| Compound | Symmetry | Case | Functional | Calculated band gap [eV] | experimental value |
|---|---|---|---|---|---|
| LaLuO2S | #156 | ε_biax = -1.5% in the (0001) plane | PBE0@PBE | 4.78 | - |
| Li2SbNbO6 | #146 | - | revTPSS | 2.95 | - |
| MnVS3 | #5 | at the lattice parameters of MnPS3 | rev-vdW-DF2 | 0.20 | - |
| 4H-Ag | - | initial space group P63/mmc | LDA (VWN) | 0.00 | Ag (Fm-3m): band gap = 0 eV (a metal, no gap) |